Simulation summary

## VO$_{2}$ (vanadium(IV) oxide) (space group Pbca)
r2SCAN results
formation energy from the elements: -2.6 eV per atom
observed: V2O4 (P21/c): formation enthalpy = -342 kcal/mol, or -2.47 eV/atom (298 K)

## Zr4Ru (space group I4/m)
rev-vdW-DF2 results
remark: doubtful: it includes the strain energy of another functional's geometry
formation energy from the elements: -0.3 eV per atom

## Ca$_{2}$NiPd$_{11}$Ta$_{2}$ (space group I4/mmm)
PBEsol results
formation energy from the elements: -0.5 eV per atom

## Ca$_{2}$Ni (space group Cmcm)
r²SCAN+rVV10 results
remark: doubtful: it includes the strain energy of another functional's geometry
formation energy from the elements: 0.0 eV per atom

## BaFeNbO$_{6}$Pb (space group F$\bar{4}$3m)
PBEsol results
formation energy from the elements: -2.1 eV per atom

## Au3Sb2 (space group Pbam)
LDA results
remark: doubtful: it includes the strain energy of another functional's geometry
formation energy from the elements: 0.1 eV per atom

## C40 vanadium disilicide (space group P6$_{2}$22)
HSE06 results
remark: doubtful: it includes the strain energy of another functional's geometry
formation energy from the elements: -0.5 eV per atom
observed: formation enthalpy = -112 kJ/mol (give or take 0.021, by high-temperature calorimetry)

## CdZnS2 (space group Pmc21)
PET-OMat-S (machine-learned potential) results
formation energy from the elements: -0.7 eV per atom

## Sc$_{4}$Zr$_{5}$ (space group I4/mmm)
LDA results
remark: doubtful: it includes the strain energy of another functional's geometry
formation energy from the elements: 0.0 eV per atom

## Ag$_{2}$Al$_{2}$Ba (space group I4/mmm)
LDA results
remark: doubtful: it includes the strain energy of another functional's geometry
formation energy from the elements: -0.2 eV per atom

## O$_{3}$Pt$_{3}$S (space group R$\bar{3}$c)
PBEsol results
formation energy from the elements: -0.4 eV per atom

## CdGeO$_{3}$ (cadmium metagermanate) (space group C2/c)
r²SCAN+D3(BJ) results
remark: doubtful: it includes the strain energy of another functional's geometry
formation energy from the elements: -1.7 eV per atom